Computed values

PBE gives ZnLi7B2 [P-6] a heat of formation of -0.1 eV atom⁻¹. When CaZn2As2 (P-3m1) is measured, the volume is 21.03 Å³/atom (diffraction). HSE06 predicts that CaZn2As2 [P-3m1] has a volume per atom of 21 Å³ per atom. r2SCAN gives Hf2Ag [I4/mmm] a bulk elastic modulus of 121 GPa. r²SCAN+rVV10 predicts that LiHoC2N4 [C2/m] has a volume per atom of 12 Å³ per atom. r²SCAN+rVV10 gives NiNa2S2 [Cmc21] a net spin moment of 0.0 μ_B/atom. r²SCAN+U predicts that ArFeF4 [P21/c] has a net spin moment of 0.0 μ_B/atom. PBE0 predicts that WF3 [Pm-3m] has a net spin moment of 0.0 μ_B/atom. r²SCAN+rVV10 predicts that HfMgRb2S4 [C2] has a heat of formation of -1.6 eV atom⁻¹.